LDA run on CaZn2O3 (space group P3m1, No. 156), at 12 GPa finished: calculated bandgap energy = 1.28 eV
SOGGA run on Ti4CoRh (space group P4/mmm) finished: volume = 14.2 Å^3/atom
HISS run on Mo2Al3 (space group I4/mmm, No. 139), +1.2% biaxial strain in the (001) plane finished: mean density of states in a window of roughly ±0.2 eV centred on EF = 0.257 states/eV per atom, strain energy per atom = 4.595 meV per atom, direction-averaged in-plane stress σip (positive for tension) = 3.913 GPa
PET-OMat-S (machine-learned potential) run on Pt5NiCu4 (space group P4/mmm, No. 123) finished: bulk modulus K = 190 GPa
r²SCAN run on Fr2CuCl5 (space group P4/mmm, No. 123), +1.5% biaxial strain in the (001) plane, other dimensions held finished: calculated bandgap energy = 0.00 eV
r2SCANh run on SO2 (space group Aea2, No. 41) finished: calculated smallest direct gap = 4.526 eV
LAK run on Pd2Au2Sn (space group P3m1) finished: mean density of states in a window of roughly ±0.2 eV centred on EF = 0.359 states/eV per atom
PBEsol run on V3NiO8 (space group Cm, No. 8) finished: mean density of states in a window of roughly ±0.4 eV centred on EF = 0.346 states/eV per atom, spin polarization P close to the Fermi level = 36.50 %, highest spin magnetic moment among all atomic sites = 1.239 μ_B
PBEsol run on primitive-mixed CuAu Cu2ZnSnS4 finished: volume = 19.4 Å^3/atom [observed: Cu2ZnSnS4 (I-4): volume 20.02 Å³/atom (293 K, diffraction)]
PET-OMat-S (machine-learned potential) run on Ca2Pt2In (space group Immm, No. 71) (remark: without LO-TO splitting) finished: highest Γ-point phonon frequency = 198 cm^-1
PET-MAD-S 1.6 (machine-learned potential) run on Hf4B2GeZn (space group P-6m2, No. 187) finished: bulk modulus K = 109 GPa
rVV10 run on Pt7LiCu4 (space group Pmm2, No. 25) finished: mean density of states in a window of roughly ±0.4 eV centred on EF = 0.708 states/eV per atom